Within r2SCAN+rVV10+SOC, CuNbO3 in C2/m (+2% biaxial strain in the (001) plane) is found to have a mean atomic volume of 13.7 Å3/atom. Measurements on unstrained CuNbO3 (C2/m) find a volume of 13.54 Å³/atom (diffraction).

Within AM05, Al2ScZr3 in No. 115 is found to have a formation enthalpy of -0.20 eV per atom.

Rb2S4SnSr in No. 121 (keeping the K2SrSnS4 lattice) was studied in HSE06, where its computed bandgap equals 3.48 eV.

BaCaS4Sr2 in No. 10 was studied in AM05, where its hole effective mass m_h* harmonically averaged over directions equals 0.521 m0.

Ag2CuPS4 in I-4 was studied in HSE06, where its computed bandgap equals 2.34 eV.

CaGa6Ni in No. 123 was studied in PBEsol, where its C33 equals 132.9 GPa, its C44 equals 39.92 GPa, its Hill-averaged Poisson ratio equals 0.289, its longitudinal sound velocity v_l (polycrystalline) equals 4.556 km s⁻¹, its polycrystalline transverse sound velocity equals 2.483 km s⁻¹ and its Debye temperature Θ_D from the average sound velocity equals 318.1 K.

Al3Ga4P3Sb4 in No. 160 (+6.75% [0001]/[1-100] shear strain) was studied in SevenNet-l3i5 (machine-learned potential) (remark: without LO-TO splitting), where its top zone-centre optical mode equals 388 1/cm.

Within r2SCAN, Al3AsBP3 in No. 25 (-0.5% (001) biaxial strain) is found to have a total energy per atom referenced to zero strain of 0.491 meV/atom and an average in-plane normal stress (+ tensile, − compressive) of -0.832 GPa.

Within r2SCAN+SOC, As6CdGe3MgZn in No. 1 is found to have a mean atomic volume of 24.2 Å3/atom.

Within r2SCAN, CHf2N2V2 in No. 44 is found to have a lowest optical-branch frequency at the BZ center (negative for an imaginary mode) of 121.5 1/cm.

Within PBEsol, Co6MoTa in No. 187 is found to have a formation enthalpy of -0.19 eV per atom.

AsCrF6 in No. 148 was studied in r2SCAN, where its mean atomic volume equals 13.0 Å3/atom.

B6P2AsSb3 in P3m1 was studied in r2SCAN+rVV10 (remark: doubtful: the gap is so narrow that the bands may be inverted), where its electron effective mass equals 0.39 m0.

YNb2B6 in P6/mmm was studied in MACE-MPA-0 (machine-learned potential), where its bulk modulus equals 260 GPa.

ordered ZnSe0.2Te0.8 in No. 160 was studied in PBEsol, where its C13 equals 30.50 GPa, its C33 equals 97.10 GPa, its C44 equals 21.65 GPa, its Hill-averaged Poisson ratio equals 0.296, its longitudinal sound velocity v_l (polycrystalline) equals 3.877 km s⁻¹ and its polycrystalline transverse sound velocity equals 2.085 km s⁻¹.

MgNa2SiTe4 in No. 121 was studied in HSE06, where its lowest optical-branch frequency at the BZ center (negative for an imaginary mode) equals 52.80 1/cm.

AlGaPdRu in No. 47 (keeping the RuPdZnGa lattice) was studied in r2SCAN, where its ρ(300 K) equals 6.6 μΩ·cm.

AlCNSi in No. 156 (-1.6% uniaxial deformation along [11-20]) was studied in DD-r2SCANH, where its computed bandgap equals 4.77 eV.

herzenbergite (SSn) (+2% (100) biaxial strain) was studied in HSEsol, where its computed min. direct gap equals 1.770 eV. Experimentally, unstrained SSn (alpha-SSn, orthorhombic Pnma) has a smallest direct gap of 1.3 eV (single crystal, 300 K, spectroscopic ellipsometry).

CHf3N3Nb in No. 25 was studied in PET-OMAD-S (machine-learned potential), where its mean atomic volume equals 11.4 Å3/atom.

Ga2AlPSb2 in P3m1 was studied in HSE06, where its computed bandgap equals 0.78 eV.

In2NSc4 in No. 139 was studied in r2SCAN+rVV10, where its mean atomic volume equals 20.4 Å3/atom.

Within HSE06, CuHf2Zn in No. 123 (remark: doubtful: it includes the strain energy of another functional's geometry) is found to have a formation enthalpy of -0.09 eV per atom.

Within PET-MAD-S 1.6 (machine-learned potential), F6InLa in No. 225 (+2% (001) biaxial strain) (remark: without LO-TO splitting) is found to have a top zone-centre optical mode of 575 1/cm.

BeMgP4Si2 in No. 82 was studied in r2SCAN (remark: doubtful: the cell and its end members may not have kept one structure), where its alloy formation enthalpy from the I-42d parent compounds MgSiP2 and BeSiP2 equals 52.94 meV/atom.

CuPbSr in No. 109 was studied in r2SCAN, where its formation enthalpy equals -0.35 eV per atom.

Br3ClF4Rb2Sc2 in No. 107 (-4.5% (001) biaxial strain, out-of-plane dimension fixed) was studied in MACE-MPA-0 (machine-learned potential), where its total energy per atom referenced to zero strain equals 49.33 meV/atom and its average in-plane normal stress (+ tensile, − compressive) equals -7.760 GPa.

ClSbSe in No. 12 was studied in LDA, where its lowest optical-branch frequency at the BZ center (negative for an imaginary mode) equals 52.98 1/cm.

black orthorhombic CsI3Pb (+1% (001) biaxial strain, out-of-plane dimension fixed) was studied in PBEsol, where its computed bandgap equals 2.38 eV.

CMgScSnTi in No. 47 (+2.25% uniaxial deformation along [010]) was studied in MACE-MPA-0 (machine-learned potential), where its mean atomic volume equals 17.1 Å3/atom.

Se2V in No. 62 was studied in PBEsol, where its crystal density equals 6.709 g/cm³, its average nearest-neighbour interatomic distance equals 2.533 angstrom, its a equals 6.889 angstrom, its cell parameter along the b axis equals 3.446 angstrom, its cell length c equals 8.711 angstrom and its average nearest-neighbor distance at the 9-coordinate V site equals 2.762 angstrom.

Within mTASK, BaNbO6Ta in No. 8 (remark: doubtful) is found to have a hole effective mass m_h* harmonically averaged over directions of 1.319 m0.